* monoclinic Sc6Sb5Se (space group C2/m): r²SCAN+D3(BJ)-ATM volume 24 Å³/atom
* monoclinic Sb2SSe2 (space group C2/m): LDA volume 24 Å³/atom
* Zr6In4AlGa (space group I4/mmm): PBEsol volume 20 Å³/atom
* K2YScTe8 (space group P422): MS1 volume 34 Å³/atom
* tetragonal Fe2NiPt (space group P4/mmm): MACE-MPA-0 (machine-learned potential) volume 13 Å³/atom
* hexagonal Nb6CuP2 (space group P-62m): r2SCAN volume 16 Å³/atom
* tetragonal Hf2Ge (space group I4/mcm): r2SCAN volume 19 Å³/atom
* monoclinic ordered Cs0.2Rb0.8F (space group C2/m): HSE06 volume 24 Å³/atom
* tetragonal VNbO4 (space group P-42_1m): PBEsol volume 11 Å³/atom
* monoclinic SrCaCo4GaB3 (space group C2): r2SCAN volume 14 Å³/atom
* monoclinic Zr3TiCo4Ge4 (space group Pm): PET-OMat-S (machine-learned potential) volume 15 Å³/atom
* orthorhombic CuNi3O4 (space group Fmmm): r2SCAN volume 10 Å³/atom
* Hf3Pt2Se10 (space group C2/m): rVV10 volume 25 Å³/atom
* tetragonal WPd4 (space group I4/m): PET-OMat-S (machine-learned potential) volume 15 Å³/atom
* monoclinic La2Ir2Au (space group P2/m): PBEsol volume 23 Å³/atom
* HfMoWO9 (space group P4mm): HSE06 volume 15 Å³/atom
* CoNiTe4 (space group C2/m): PBEsol volume 22 Å³/atom
* orthorhombic tin sesquiselenide (Sn2Se3) (space group Pnma): SevenNet-l3i5 (machine-learned potential) volume 30 Å³/atom
* monoclinic ordered MoS0.6Se1.4 (space group Cm): rVV10 volume 20 Å³/atom
* trigonal CoPd (space group P-3m1): PBEsol volume 13 Å³/atom
* monoclinic Al2GaPN2 (space group C2): PET-OMAD-S (machine-learned potential) volume 11 Å³/atom
* monoclinic Pb4TeSO10 (space group Cm): r2SCAN volume 17 Å³/atom
* La4Al3InSe8 (space group Cm): PBEsol volume 24 Å³/atom
* orthorhombic Ta3NbIr5 (space group Imm2): MACE-MPA-0 (machine-learned potential) volume 16 Å³/atom
* BaMgZr2O6 (space group I-42m): r2SCAN volume 13 Å³/atom
* trigonal MgSc2SnO6 (space group P-3m1): rigid-ion Morse (force field) volume 13 Å³/atom
* monoclinic LiInSi2O6 (space group C2/c): HSE06 volume 11 Å³/atom [measured: volume = 11.19 Å³/atom (diffraction)]
* rhombohedral MgAg3Ga3 (space group R-3): PET-OMat-S (machine-learned potential) volume 20 Å³/atom
* orthorhombic Nb2Au (space group Fmmm): TM volume 17 Å³/atom
* Hf3In4 (space group P4/mbm): r2SCAN volume 23 Å³/atom
* tetragonal CrRh (space group P4/mmm): r2SCAN volume 13 Å³/atom
* CsK2I3 (space group I4/mmm): PBEsol volume 48 Å³/atom